First-principles data

DFT-r2SCAN predicts that Sc8As2SeS5 (space group Immm) has a volume of 18.9 Å³/atom.

PET-MAD-S 1.6 (machine-learned potential) gives Hf4InC2As (space group P-6m2, no. 187) a volume of 16.6 Å³/atom.

DFT-PBEsol predicts that Nb3N2 (niobium nitride) (space group R-3c, no. 167) has a volume of 12.2 Å³/atom.

DFT-HSE06 predicts that CdCN2 (space group R-3m, no. 166) has a volume of 13.3 Å³/atom. In the lab, it shows a volume of 13.10 Å³/atom (diffraction).

DFT-HSE06 predicts that Sr2NH (space group P-3m1, no. 164) has a volume of 19.7 Å³/atom.

DFT-HSE06 gives Ba12AlZn2 intermetallic (space group I4/m, no. 87) a volume of 52.8 Å³/atom.

DFT-PBEsol gives Zr3TeSe2 (space group R32, no. 155) a volume of 20.8 Å³/atom.

DFT-r2SCAN predicts that CrRu3Pt2 intermetallic (space group Pm, no. 6) has a volume of 13.7 Å³/atom.

DFT (LDA) predicts that ordered Sb2Se0.5Te2.5 (space group P2/m, no. 10) has a volume of 29.7 Å³/atom.

MACE-MPA-0 (machine-learned potential) predicts that NiZn2Al6 intermetallic (space group P-62m, no. 189) has a volume of 15.3 Å³/atom.

DFT-PBEsol predicts that ordered Hf2Ga0.5Al0.5N (space group Amm2, no. 38) has a volume of 15.2 Å³/atom.

r2SCAN-L predicts that Cr8BC3 (space group P422) has a volume of 9.0 Å³/atom.